DFT results

Be<sub>3</sub>SiO<sub>5</sub> (P2<sub>1</sub>) by DFT-HSE06 => calculated band gap 8.3 eV
Mg3Zn(O2)4 (R-3) by DFT-r2SCAN => shear modulus 88 GPa, elastic modulus 221 GPa
Ni<sub>3</sub>InGa<sub>2</sub> (P2<sub>1</sub>2<sub>1</sub>2<sub>1</sub>) by DFT-PBEsol => volume per atom 13 Å³/atom
Pb<sub>3</sub>Hf<sub>2</sub>S<sub>7</sub> (Pnma) by r2SCAN+rVV10 => calculated band gap 1.6 eV
(1 3 2)-oriented Tl<sub>2</sub>Ca<sub>2</sub>O<sub>5</sub> surface (Cmcm) by DFT-r2SCAN => E<sub>surf</sub> 0.8 J/m2
orthorhombic Cs3InBiAs (Ima2) by DFT-HSE06 => calculated smallest direct gap 0.94 eV, calculated band gap in the presence of spin-orbit coupling 0.63 eV
(2 1 0)-oriented TiAgIn surface (F-43m) by DFT-r2SCAN => WF 4.1 eV
Cs<sub>5</sub>SnP<sub>3</sub> (C2/m) by DFT-r2SCAN => density ρ 3.81 g/cm³, energy above the convex hull of competing phases 97 meV atom⁻¹, cohesive energy of the solid 2.26 eV/atom
monoclinic HoCo3O6 (C2/m) by DFT-r2SCAN => volume per atom 11 Å³/atom
Ta<sub>3</sub>Nb<sub>2</sub>C<sub>4</sub>N (C2/m) by DFT-r2SCAN => net magnetization 0.0 μB/atom
YAgTe<sub>2</sub> (P-42<sub>1</sub>m), temperature: 600, bands: hse06, carriers: holes, doping: 19 by strained cells' stresses (r2SCAN+rVV10) => longitudinal modulus used as AMSET input 78 GPa
GaGeSe (R-3m) by r2SCAN+D4 => density ρ 5.10 g/cm³, energy above the convex hull of competing phases 8 meV atom⁻¹
LiNiH<sub>3</sub> (Pm-3m), spin-orbit: if heavy by isotropic Eliashberg theory in r2SCAN => r2SCAN-based isotropic Migdal–Eliashberg critical temperature corrected for spin-orbit interaction where applicable 0.0 K
ScTiO2(BO3) (Cc), temperature: 300, grain: 20 by DFT-r2SCAN => phonon thermal conductivity along the c axis at room temperature from r2SCAN Boltzmann transport calculations 5.81 W m-1 K-1
(1 0 0)-oriented Mg<sub>13</sub>Ag<sub>12</sub>Al<sub>4</sub>Ge<sub>16</sub> surface (I-43m) by DFT-PBEsol => E<sub>surf</sub> 0.6 J/m2
6H-SiC by DFT-HSE06 (remark: without LO-TO splitting) => highest Γ-point phonon frequency 970 1/cm; vs experiment: SiC (3-layer polytype, F-43m): highest zone-centre phonon 795 cm⁻¹ (Raman)